formula; space group; case; method; remark; result; experimental value
(153) CoSi₂ surface; -; structure: fluorite (C1), reconstruction: none, vicinal to: (111), terrace termination: full Si-Co-Si layer, edge termination: third lowest in PBEsol energy at mid-range μ, least coordinated atom: Co (CN 4), Si deficiency relative to bulk and terraces: 1 per period; RPBE on rescaled PBEsol geometries; not checked against measurements; E_vac − E_F 4.3 eV; -
(335) Al surface; #225; vicinal to (111), no surface reconstruction; r2SCAN+rVV10 on rescaled PBEsol geometries; not checked against measurements; E_vac − E_F 4.3 eV; Al (Fm-3m): work function = 4.1 eV (gate electrode metal)
(102) RhSi surface; #62; outer planes as cut: Rh/Si/RhSi/Si at depths of 0.0/0.6/0.9/1.3 Å, axes: 5.6 × 3.1 × 6.4 Å; RPBE//rev-vdW-DF2; not checked against measurements; E_vac − E_F 4.6 eV; -
(223) NiSi₂ surface; -; structure: fluorite (C1), reconstruction: none, vicinal to: (111), terrace termination: full Si-Ni-Si layer, edge termination: third lowest in PBEsol energy at mid-range μ, least coordinated atom: Ni (CN 4), Si deficiency relative to bulk and terraces: 1 per period; r2SCAN+rVV10 on rescaled PBEsol geometries; not checked against measurements; E_vac − E_F 4.6 eV; -
(153) TiN surface; #225; unreconstructed, vicinal to N-ended (111), lowest-energy edge termination in PBEsol at midway chemical potentials, whose least coordinated atom is N with 3 neighbours, with 1 fewer N atom per period than the crystal and its terraces would have; LDA on rescaled PBEsol geometries; not checked against measurements; E_vac − E_F 4.1 eV; TiN (Fm-3m): work function = 4.5 eV
(011) IrSi surface; #62; outer planes as cut: Ir2/Si2/Si2/Ir2 at depths of 0.0/0.8/1.9/2.7 Å, axes: 5.6 × 3.3 × 6.3 Å; optB88-vdW//rev-vdW-DF2; not checked against measurements; E_vac − E_F 5.0 eV; IrSi (Pnma): work function = 5.08 eV (photoemission in UHV)
(211) Mo₃Si surface; #223; outer planes as cut: Mo2/Mo2/Mo2Si2/Mo2 at depths of 0.0/1.0/1.5/2.0 Å; RPBE//rev-vdW-DF2; not checked against measurements; E_vac − E_F 3.6 eV; -
(211) Al₃V surface; #139; outer planes as cut: Al/Al/Al/V at depths of 0.0/0.4/0.8/1.2 Å, axes: 3.8 × 3.8 × 8.3 Å; rev-vdW-DF2; not checked against measurements; E_vac − E_F 4.4 eV; -
(112) ScAl₃ surface; -; L12 structure, unreconstructed, vicinal to (111), second lowest-energy edge termination in PBEsol at midway chemical potentials, whose least coordinated atom is Al with 7 neighbours, with 0.33 fewer Sc atoms per period than the crystal and its terraces would have; LDA on rescaled PBEsol geometries; not checked against measurements; E_vac − E_F 4.3 eV; -
(101) NiSi surface; #62; outer planes as cut: Si/Si/Si/Si at depths of 0.0/0.6/1.4/2.0 Å, axes: 5.2 × 3.4 × 5.6 Å; optB88-vdW//rev-vdW-DF2; not checked against measurements; E_vac − E_F 4.9 eV; NiSi (Pnma): work function = 4.84 eV
pseudomorphic Co monolayer on Rh(111); -; -; r2SCAN+rVV10; the added element's arrangement is assumed; E_vac − E_F 4.7 eV; -
Sb-alloyed Cu(111), with a top-layer Sb fraction of 0.25; -; -; RPBE; the added element's arrangement is assumed; E_vac − E_F 4.2 eV; -
Al3Ta; I4/mmm; (101) surface, outer planes as cut: Al/Ta/Al/Al at depths of 0.0/0.9/1.8/2.6 Å, axes: 3.8 × 3.8 × 8.6 Å; optB88-vdW//rev-vdW-DF2; not checked against measurements; E_vac − E_F 4.7 eV; Al3Ta (phase not stated): work function = 3 eV (1500 K, approximate)
(001) WSi₂ surface; #139; outer planes as cut: W/Si/Si/W at depths of 0.0/1.3/2.6/3.9 Å, axes: 3.2 × 3.2 × 7.9 Å; optB88-vdW//rev-vdW-DF2; not checked against measurements; E_vac − E_F 4.6 eV; WSi2 (I4/mmm): work function = 4.62 eV
Pd(100); -; -; RPBE; the slab's magnetism may be an artefact; E_vac − E_F 4.9 eV; -
(111) AlRu surface; #221; 15.5 Å thick slab with Ru- and Al-terminated faces, cleaved between planes 0.86 Å apart, relaxed in a (1×1) surface cell; r2SCAN; r2SCAN probably overstates the clean faces' magnetism; "E_vac − E_F (on the side cut with Ru outermost) 4.4 eV; E_vac − E_F (on the side cut with Al outermost) 4.5 eV"; -
Co; P63/mmc; cleavage through a sheet of interstitial H in the (0001) plane, 19.12 H per nm² or 1 per primitive cell of the plane, neutral cell, cut between atomic planes 1.98 Å apart, with H on the relaxed surface after cleaving; PBEsol; -; E_vac − E_F (of the face with H) 4.9 eV; -
(110) CoSi surface; #198; outer planes as cut: Si/CoSi/Co/Co at depths of 0.0/0.6/1.2/1.5 Å; RPBE//rev-vdW-DF2; not checked against measurements; E_vac − E_F 4.9 eV; CoSi (P213): work function = 4.87 eV (polycrystal)
(103) Al₃Zr surface; #139; outer planes as cut: Zr/Al/Zr/Al at depths of 0.0/0.5/0.9/1.3 Å, axes: 4.0 × 4.0 × 17.3 Å; r2SCAN+rVV10//rev-vdW-DF2; not checked against measurements; E_vac − E_F 3.4 eV; Al3Zr (phase not stated): work function = 3.31 eV (1400 K, approximate)
(110) PtSi surface; #62; outer planes as cut: Si/Pt/Pt/Si at depths of 0.0/0.5/0.6/1.1 Å, axes: 5.7 × 3.6 × 6.0 Å; r2SCAN+rVV10//rev-vdW-DF2; not checked against measurements; E_vac − E_F 5.0 eV; PtSi (Pnma): work function = 5.4 eV (approximate mid-value of reported values)
MoSi₂; -; (4 3 -1) face, C11b structure, unreconstructed, vicinal to (110), second lowest-energy edge termination in PBEsol at midway chemical potentials, whose least coordinated atom is Si with 5 neighbours, with 1 more Si atom per period than the crystal and its terraces would have; PBEsol; not checked against measurements; E_vac − E_F 4.6 eV; -
(111) HfSi surface; #62; outer planes as cut: Si/Hf/Hf/Si at depths of 0.0/0.3/0.6/0.9 Å, axes: 6.9 × 3.8 × 5.2 Å; r2SCAN+rVV10//rev-vdW-DF2; not checked against measurements; E_vac − E_F 4.1 eV; -
Ge-alloyed W(110), with a top-layer Ge fraction of 0.25; -; -; RPBE; the added element's arrangement is assumed; E_vac − E_F 4.5 eV; -
pseudomorphic Co monolayer on Ru(0001); -; -; RPBE; the added element's arrangement is assumed; E_vac − E_F 4.4 eV; -